Calculated properties

| Formula | Symmetry | System | expt. | Method | Remark | Result |
|---|---|---|---|---|---|---|
| cubic TiCo | Pm-3m, no. 221 | -2% biaxial strain in the (110) plane | - | MEAM (force field) | - | strain energy Es 12.33 meV/atom; mean in-plane stress σ∥ (positive = tensile) -8.229 GPa |
| orthorhombic Ti5In3 | Cmmm, no. 65 | on the lattice of Ti5Mg3 | - | PBEsol | - | bulk elastic modulus 112 GPa |
| tetragonal CrPt6Bi | P4/mmm, no. 123 | - | - | r2SCAN | - | atomic volume 16 Å^3/atom |
| LaPt2SbAs | P4/nmm | - | - | PBEsol | - | electronic density of states near the Fermi level (within about 0.2 eV) 0.300 states/eV per atom |
| tetragonal BaZnCd6 | P4/mmm, no. 123 | - | - | r2SCAN | - | atomic volume 26 Å^3/atom |
| tetragonal TaP | I41md, no. 109 | - | band gap = 0 eV (metallic, no gap) | LAK | - | computed band-gap energy 0.0 eV |
| monoclinic Cs2Hg2Te3 | C2/m, no. 12 | +4.5% shear strain between [100] and [010] | - | HSE06 | - | mean distance to the closest neighbouring atom 3.080 angstrom; minimum distance from Te to its nearest neighbors 2.822 angstrom; largest Te–ligand distance in the first coordination shell 3.043 angstrom |
| tetragonal ZnCd2Sn3O6 | P4mm, no. 99 | at 2 GPa | - | rev-vdW-DF2 | doubtful: the gap is so narrow that the bands may be crossed or inverted | computed Eg (direct) 0.574 eV |
| Ge7C | P-43m | +1.6% biaxial strain in the (111) plane, other dimensions held | - | PBEsol | - | electronic density of states near the Fermi level (within about 0.2 eV) 0.099 states/eV per atom; strain energy Es 6.021 meV/atom; mean in-plane stress σ∥ (positive = tensile) 3.054 GPa |
| RhIn2 | Fm-3m | - | - | AM05 | without LO-TO splitting | ω_max(Γ) 168 cm-1 |
| tetragonal La4BiS7 | P-4m2, no. 115 | at 1 GPa | - | PET-OMat-S (machine-learned potential) | - | atomic volume 24 Å^3/atom |
| monoclinic ordered Ba0.5Sr0.5RuRh2In4 | P2/m, no. 10 | - | - | HSE06 | - | ΔHf -0.4 eV atom⁻¹ |
| hexagonal ZnSnSSe | P63mc, no. 186 | +0.5% biaxial strain in the (0001) plane | - | r2SCAN+rVV10 | - | atomic volume 26 Å^3/atom |
| rhombohedral ordered PbMgS1.5Se0.5 | R3m, no. 160 | - | - | PBEsol | - | mass density 5.969 g/cm^3; mean distance to the closest neighbouring atom 2.734 angstrom; length of lattice vector a 3.941 angstrom; cell length c 39.59 angstrom; ⟨d⟩ from the Mg site to its 6 NNs 2.677 angstrom |
| triclinic C18H4F4N4S4 | P-1, no. 2 | - | - | HSE06+D3 | - | computed band-gap energy 2.0 eV |
| Sr2CaSn3O9 | Pm | - | - | rigid-ion Morse (force field) | without LO-TO splitting | ω_max(Γ) 843 cm-1 |
| tetragonal SbTeO | I4/mmm, no. 139 | - | - | LAK | - | ΔHf -0.5 eV atom⁻¹ |
| monoclinic Y4Ga5Ge | C2/m, no. 12 | - | - | r2SCAN | - | mass density 5.936 g/cm^3; mean distance to the closest neighbouring atom 2.790 angstrom; length of lattice vector a 7.279 angstrom; cell length b 8.950 angstrom; cell length c 7.280 angstrom; lattice parameter β (conventional cell) 113.6 ° |
| Ga7AlTe2Se6 | P3m1 | at 6 GPa | - | HSE06+D3 | - | relative volume variation -13.88 % |
| tetragonal Na2SiMoN4 | I-4, no. 82 | +3% biaxial strain in the (001) plane | - | HSE06 | - | computed Eg (direct) 3.636 eV; strain energy Es 8.500 meV/atom; mean in-plane stress σ∥ (positive = tensile) 3.277 GPa |
| NaCl-type CdTe | - | +1.6% uniaxial strain along [001] | unstrained CdTe (F-43m): volume = 34.01 Å³/atom (diffraction) | PBEsol | - | atomic volume 27 Å^3/atom |
| wurtzite GeC | - | - | - | MS2 | doubtful: it includes the strain energy of another functional's geometry | ΔHf 0.4 eV atom⁻¹ |
| tetragonal copper nitroprusside (FeCuC5N6O) | - | - | - | r2SCAN | - | maximum atom-resolved spin moment 0.704 μB; median photon energy hν for optical transitions 7.474 eV |
| tetragonal Pd2Co3Pt2Ni | I-4m2, no. 119 | - | - | r2SCAN | - | atomic volume 13 Å^3/atom |